DFT results

BaSrAlNbO6 in F-43m
functional: DFT (PBEsol)
⟨ε∞⟩: 4.795
directionally averaged long-wavelength refractive index: 2.190
birefringence (ne − no): 0.000

Mg4PAsI2 in P2/m
functional: DFT (PBEsol)
remark: doubtful
⟨ε∞⟩: 7.927
directionally averaged long-wavelength refractive index: 2.816

Na2CuAg3Cl6 in C2
functional: DFT (PBEsol)
remark: doubtful
⟨ε∞⟩: 3.568
directionally averaged long-wavelength refractive index: 1.889

Al5Ga3O12 in P1
functional: DFT (PBEsol)
remark: doubtful: the cell isn't fully relaxed
⟨ε∞⟩: 3.898
directionally averaged long-wavelength refractive index: 1.974

B3 CaO
functional: AM05
⟨ε∞⟩: 3.287
directionally averaged long-wavelength refractive index: 1.813
birefringence (ne − no): 0.000
measured: CaO (Fm-3m): electronic permittivity = 3.27; CaO (cubic, Fm-3m): refractive index = 1.838 (at 589 nm, 298 K)

CaPbN2 in I-42d
functional: r2SCAN meta-GGA
remark: doubtful
⟨ε∞⟩: 7.542
directionally averaged long-wavelength refractive index: 2.746

K2CaCdSb2 in P-4m2
functional: DFT (PBEsol)
remark: doubtful
⟨ε∞⟩: 8.557
directionally averaged long-wavelength refractive index: 2.925

Cs2LaAgI6 in P-3m1
functional: r2SCAN+D4
⟨ε∞⟩: 3.717
directionally averaged long-wavelength refractive index: 1.928
birefringence (ne − no): 0.038